Compound & Symmetry & Case & experiment & Functional & Remark & Theoretical bandgap [eV] \\
\hline
MgZnW2O8 & P2 & - & - & WC & - & 3.1 \\
RbKSe₅ & #8 & - & - & r²SCANh & - & 1.4 \\
PbCdSe₂ & #123 & fixed PbHgSe₂ cell & - & HSE06 & - & 0.0 \\
PtTi₄Al₅ & #83 & uniaxially strained by +2.4% along [001], zero transverse strain & - & PBEsol & - & 0.0 \\
TaNbS₅ & #129 & - & - & r²SCAN & doubtful: it relaxed to a cell whose proportions differ from the given one's by over 8% & 0.2 \\
PbZnTe₂ & #160 & +2% (0001) biaxial strain & - & evGW0@r²SCAN & - & 1.2 \\
Mg₂CdZnO₄ & #6 & uniaxial [100] strain of +0.8% & - & HSE06@PBE & - & 3.0 \\
La₂AgAuSn₄ & #38 & - & - & SG4 & - & 0.0 \\
MnCo₃Pd₂Ni₂ & #115 & - & - & HSE12s & - & 0.0 \\
C₄H₂₁NO₆ & #11 & external pressure of 1 GPa & - & r²SCAN+D3(BJ) & - & 5.2 \\
Cs₂SnCl₃Br & #107 & - & - & HSE06 & - & 2.2 \\
SnPt₂SSe₅ & #156 & -3.6% (0001) biaxial strain & - & r²SCAN-L & - & 0.8 \\
La₂Ti₂O₅Se₂ & #139 & - & - & HSE06 & - & 1.3 \\
C₁₈H₁₂ & #15 & - & optical gap 3.3 eV (20 K, transmission EELS) & SOGGA11-X & - & 4.6 \\
Ga₂AlPAs₂ & #44 & - & - & LDA & - & 1.1 \\
Au₄Ga₃Bi₃ & #156 & - & - & LDA & - & 0.0 \\
C₁₀H₁₀Cl₂CdN₆O₂ & #2 & -1.2% (001) biaxial strain & - & LAK & - & 3.0 \\
Pb₇SnTe₈ & #225 & - & - & Hartree-Fock & - & 4.9 \\
BeZn₅S₅Se & #156 & - & - & RS-DDH & - & 3.1 \\
MgSnSi₂O₆ & #148 & - & - & HSE06 & - & 3.6 \\
Mg₄SSe₂Te & #21 & ordered variant in C222 & - & SCAN & - & 2.9 \\
Cd5HgS5Te & P3m1 & - & - & M08-HX & - & 2.6 \\
Cs₂Na₂HfS₄ & #21 & - & - & LDA & - & 2.7 \\
GeBiSbTe₄ & - & freestanding sheet & - & LDA & - & 0.2 \\